Q: What does r2SCAN give for orthorhombic Er2S3 (erbium sulfide) [Pnma]?
A: The one-dimensional r.m.s. amplitude of vibration of erbium atoms at 298 K is 0.078 Å and the one-dimensional r.m.s. amplitude of vibration of sulfur atoms at 298 K is 0.080 Å.

Q: What does r2SCAN give for monoclinic Pb3Se2O6I2 [C2/c]?
A: The optical dielectric constant is 4.87, the ionic permittivity is 19.2, the RI is 2.21, the n_max − n_min is 0.241, the optical reflectivity at photon energies below E_g is 0.142 and the electronic polarizability is 38.4 Å³ per formula unit.

Q: What does r2SCAN give for tetragonal PtSnO4 (platinum tin oxide) [I4_1md] (temperature: 300 K)?
A: The frequency at 50% cumulative lattice thermal conductivity for 100 nm grains is 105 cm-1 and the frequency at 90% cumulative lattice thermal conductivity for 100 nm grains is 208 cm-1.

Q: What does HSE06 with spin–orbit coupling give for mobile holes (h⁺) in cubic Li-Mg-Pb compound Li2MgPb [Fm-3m]?
A: The thermoelectric power at room temperature and a carrier density of 1e+18 cm⁻³ is 2 μV K⁻¹, the thermoelectric power at room temperature and a carrier density of 1e+19 cm⁻³ is 2 μV K⁻¹, the thermoelectric power at room temperature and a carrier density of 1e+20 cm⁻³ is 2 μV K⁻¹ and the thermoelectric power at room temperature and a carrier density of 1e+21 cm⁻³ is 2 μV K⁻¹.

Task: estimate the r2SCAN+U and HSE06 result for triclinic CoVO3 (cobalt vanadium oxide) [P-1].
Answer: frequency of the strongest IR mode 542 cm-1, integrated intensity of the strongest infrared absorption band 1066 km/mol, combined IR intensity of all vibrational modes 5533 km/mol and highest polar longitudinal optical phonon frequency 824 cm-1

Q: What does HSE06 with spin–orbit coupling give for trigonal Sr3Mg2Cu2Sb4 (strontium magnesium copper antimonide) [P-3m1]?
A: The intrinsic Seebeck coefficient at room temperature is 346 μV K⁻¹, the intrinsic Seebeck coefficient at 600 K is 153 μV K⁻¹ and the intrinsic Seebeck coefficient at 900 K is 90 μV K⁻¹.

Task: estimate the r2SCAN with spin–orbit coupling result for mobile holes (h⁺) in monoclinic VZnO3F [P2_1/m].
Answer: thermoelectric power at room temperature and a carrier density of 1e+18 cm⁻³ 794 μV K⁻¹, thermoelectric power at room temperature and a carrier density of 1e+19 cm⁻³ 595 μV K⁻¹, thermoelectric power at room temperature and a carrier density of 1e+20 cm⁻³ 397 μV K⁻¹ and thermoelectric power at room temperature and a carrier density of 1e+21 cm⁻³ 204 μV K⁻¹

Q: What does HSE06 with spin–orbit coupling give for hexagonal ScIr3B4 (scandium iridium boride) [P6_3/m]?
A: The intrinsic carrier concentration at room temperature is 3.3e+20 cm⁻³, the intrinsic carrier concentration at 600 K is 3.9e+20 cm⁻³ and the intrinsic carrier concentration at 900 K is 5e+20 cm⁻³.

Task: estimate the r2SCAN+rVV10 result for tetragonal Al2SbAs [P-4m2] (temperature: 600 K).
Answer: κ_lat 21 W m⁻¹ K⁻¹, lattice thermal conductivity κ_l in the absence of isotopic disorder 21 W m⁻¹ K⁻¹, lattice thermal conductivity at a crystallite size of 100 nm 9.6 W m⁻¹ K⁻¹, lattice thermal diffusivity (D_lat) 13 mm²/s, isochoric heat capacity per unit volume 1.56 MJ/(m³ K) and heat-capacity-weighted anharmonic linewidth (% of frequency) 0.72

Q: What does r2SCAN with spin–orbit coupling give for triclinic Tl2GeS3 [P-1]?
A: The σ/τ (undoped, best-conducting axis, 900 K) is 0.00033 ×10¹⁸ per Ω m s, the undoped conductivity-to-relaxation-time ratio in the second most conductive principal direction at 900 K is 0.00030 ×10¹⁸ per Ω m s and the undoped conductivity-to-relaxation-time ratio in the third most conductive principal direction at 900 K is 0.00018 ×10¹⁸ per Ω m s.

Task: estimate the r2SCAN+U result for MnVF5·2H2O [Imma].
Answer: one-dimensional r.m.s. amplitude of vibration of manganese atoms at 0 K 0.048 Å, one-dimensional r.m.s. amplitude of vibration of vanadium atoms at 0 K 0.041 Å, one-dimensional r.m.s. amplitude of vibration of oxygen atoms at 0 K 0.082 Å, one-dimensional r.m.s. amplitude of vibration of hydrogen atoms at 0 K 0.152 Å and one-dimensional r.m.s. amplitude of vibration of fluorine atoms at 0 K 0.068 Å

Task: estimate the HSE06 with spin–orbit coupling result for electrons in BaAg2SnSe2S2 [C2].
Answer: thermoelectric power at room temperature and a carrier density of 1e+18 cm⁻³ -335 μV K⁻¹, thermoelectric power at room temperature and a carrier density of 1e+19 cm⁻³ -154 μV K⁻¹ and thermoelectric power at room temperature and a carrier density of 1e+20 cm⁻³ -43 μV K⁻¹

Task: estimate the HSE06 with spin–orbit coupling result for trigonal BaSrAg2As2 (barium strontium silver arsenide) [P-3m1].
Answer: undoped electrical conductivity over relaxation time along the a axis at room temperature 3.3e-05 ×10¹⁸ per Ω m s, undoped electrical conductivity over relaxation time along the a axis at 600 K 0.021 ×10¹⁸ per Ω m s, undoped electrical conductivity over relaxation time along the a axis at 900 K 0.29 ×10¹⁸ per Ω m s, undoped electrical conductivity over relaxation time along the c axis at room temperature 6e-06 ×10¹⁸ per Ω m s, undoped electrical conductivity over relaxation time along the c axis at 600 K 0.0033 ×10¹⁸ per Ω m s and undoped electrical conductivity over relaxation time along the c axis at 900 K 0.046 ×10¹⁸ per Ω m s

Task: estimate the HSE06 with spin–orbit coupling result for n-type carriers in monoclinic RbAuCl4 (rubidium gold chloride) [C2/c] (remark: The electrons are so heavy that they may hop rather than move in bands, which the calculation assumes).
Answer: thermoelectric power at 600 K and a carrier density of 1e+18 cm⁻³ -798 μV K⁻¹, thermoelectric power at 600 K and a carrier density of 1e+19 cm⁻³ -599 μV K⁻¹, thermoelectric power at 600 K and a carrier density of 1e+20 cm⁻³ -400 μV K⁻¹ and thermoelectric power at 600 K and a carrier density of 1e+21 cm⁻³ -197 μV K⁻¹

Task: estimate the r2SCAN+rVV10 result for orthorhombic CsDyCdSe3 (cesium dysprosium cadmium selenide) [Cmcm] (temperature: 600 K).
Answer: phonon thermal conductivity in the a direction inside one 100 nm grain 0.83 W m⁻¹ K⁻¹, lattice thermal conductivity κ_L of an individual 100 nm crystallite along the b axis 0.28 W m⁻¹ K⁻¹ and intragrain lattice thermal conductivity along c for a grain size of 100 nm 0.65 W m⁻¹ K⁻¹

Q: What does r2SCAN give for wurtzite GaP?
A: The average linear thermal expansion coefficient at 100 K is 1.4 ×10⁻⁶ K⁻¹, the average linear thermal expansion coefficient at 200 K is 4.1 ×10⁻⁶ K⁻¹, the average linear thermal expansion coefficient at room temperature is 5.3 ×10⁻⁶ K⁻¹, the average linear thermal expansion coefficient at 400 K is 5.8 ×10⁻⁶ K⁻¹, the average linear thermal expansion coefficient at 500 K is 6.0 ×10⁻⁶ K⁻¹ and the average linear thermal expansion coefficient at 700 K is 6.3 ×10⁻⁶ K⁻¹.
As measured, GaP (F-43m) has a linear thermal expansion coefficient of 4.65 10⁻⁶/K (295 K).

Q: What does r2SCAN give for rhombohedral Mg2InVO6 (magnesium indium vanadium oxide) [R3]?
A: The calculated E_g (nonpolar reference) is 2.04 eV.

Task: estimate the r2SCAN+rVV10 and r2SCAN result for BaCaZnAs2 [Cmc21].
Answer: peak electromechanical coupling k² of the shear thickness mode 12.9 %, maximum clamped-film piezoelectric constant e_31,f 1.15 C/m² and highest figure of merit for piezoelectric energy harvesting 7.6 GPa

Q: What does r2SCAN+U+rVV10 and HSE06 give for Mn5TiO12 [C2/m]?
A: The ε(0) is 17.5.

Q: What does r2SCAN+rVV10 give for monoclinic PdGeTeS2 [C2/m]?
A: The vibrational free energy F_vib at T = 50 K is 35 meV per atom, the vibrational free energy F_vib at T = 100 K is 31 meV per atom, the vibrational free energy F_vib at T = 200 K is 12 meV per atom, the vibrational free energy F_vib at T = 298 K is -18 meV per atom, the vibrational free energy F_vib at T = 600 K is -149 meV per atom and the vibrational free energy F_vib at T = 1000 K is -383 meV per atom.

Task: estimate the r2SCAN result for tetragonal MnBaPF [P4/nmm] (temperature: 600 K).
Answer: frequency below which phonons contribute 50% of κ_L 51 cm-1 and frequency below which phonons contribute 90% of κ_L 145 cm-1

Task: estimate the r2SCAN result for orthorhombic Ca2ScAlS5 (calcium scandium aluminum sulfide) [Cmc2_1] (temperature: 300 K).
Answer: κ_L along a 3.9 W m⁻¹ K⁻¹, lattice thermal conductivity along the b axis 1.2 W m⁻¹ K⁻¹ and c-axis phonon thermal conductivity k_ph 1.2 W m⁻¹ K⁻¹

Task: estimate the r2SCAN result for tetragonal SnMg2GeP4 [I-4].
Answer: peak electromechanical coupling k² of the shear thickness mode 0.4 %, maximum clamped-film piezoelectric constant e_31,f 0.14 C/m² and highest figure of merit for piezoelectric energy harvesting 0.2 GPa

Q: What does r2SCAN give for rhombohedral Y(HCO2)3 [R3m]?
A: The conduction-band Fröhlich electron–phonon coupling constant is 3.81, the e⁻ polaron binding energy is 217 meV, the electron polaron effective mass is 3.1 mₑ, the dimensionless Fröhlich hole–phonon coupling constant is 6.65 and the mean polar LO phonon energy is 54 meV.

Q: What does r2SCAN+rVV10 give for monoclinic Mn2PtS6 (manganese platinum sulfide) [C2/m] (temperature: 600 K)?
A: The phonon thermal conductivity in the a direction inside one 100 nm grain is 4.0 W m⁻¹ K⁻¹, the lattice thermal conductivity κ_L of an individual 100 nm crystallite along the b axis is 19 W m⁻¹ K⁻¹ and the intragrain lattice thermal conductivity along c for a grain size of 100 nm is 3.2 W m⁻¹ K⁻¹.

Task: estimate the r2SCAN result for tetragonal Sm-Pd-In compound Sm2Pd2In [P4/mbm].
Answer: free-carrier plasma frequency 3.8 eV, rms Fermi velocity √⟨v_F²⟩ 0.47 ×10⁶ m/s, DOS at E_F summed over both spin channels 0.57 per eV per atom, λ_ep 0.48, λ_tr 0.50 and median phonon energy weighted by α_tr²F(ω)/ω 9.6 meV

Task: estimate the r2SCAN with spin–orbit coupling result for n-type carriers in B2 GaIr (remark: The undoped crystal's own electrons and holes change the coefficient by 10 μV/K or more up to 10²¹ per cm³ at 300 K, up to 10²¹ at 600 K and up to 10²¹ at 900 K, and the second set's often at heavier doping and lower temperature too. Those values hang on the overlap, and on giving electrons and holes the same relaxation time).
Answer: thermoelectric power at 600 K and a carrier density of 1e+18 cm⁻³ -3 μV K⁻¹, thermoelectric power at 600 K and a carrier density of 1e+19 cm⁻³ -3 μV K⁻¹, thermoelectric power at 600 K and a carrier density of 1e+20 cm⁻³ -3 μV K⁻¹ and thermoelectric power at 600 K and a carrier density of 1e+21 cm⁻³ -6 μV K⁻¹

Q: What does r2SCAN+rVV10 give for chalcopyrite SnZnAs2?
A: The one-dimensional r.m.s. amplitude of vibration of zinc atoms at 0 K is 0.048 Å, the one-dimensional r.m.s. amplitude of vibration of tin atoms at 0 K is 0.038 Å and the one-dimensional r.m.s. amplitude of vibration of arsenic atoms at 0 K is 0.042 Å.

Task: estimate the r2SCAN result for orthorhombic AlLi3F6.
Answer: peak electromechanical coupling k² of the shear thickness mode 1.2 %, maximum clamped-film piezoelectric constant e_31,f 0.19 C/m² and highest figure of merit for piezoelectric energy harvesting 0.56 GPa

Q: What does r2SCAN give for hexagonal Zr2CSb [P6_3/mmc]?
A: The resistivity temperature coefficient α at room temperature is 0.38 % per K, the resistivity ρ at T = 77 K is 4.1 μΩ·cm, the ρ_wire (8 nm, 300 K, best of three axes) is 38 μΩ·cm, the current-weighted carrier mean free path ℓ (300 K) is 5.0 nm, the Drude lifetime τ_D at room temperature is 7.6 fs and the electronic thermal conductivity from the Wiedemann–Franz law at room temperature is 27 W m⁻¹ K⁻¹.

Task: estimate the r2SCAN+U result for Mg2V3O8 [P63mc] (remark: has imaginary modes; without LO-TO splitting).
Answer: highest phonon wavenumber at q = 0 (without LO–TO splitting) 748 cm-1

Q: What does r2SCAN+rVV10 give for orthorhombic Ga4Ba5Te4S7 [Imm2] (remark: without LO-TO splitting)?
A: The highest phonon wavenumber at q = 0 (without LO–TO splitting) is 389 cm-1.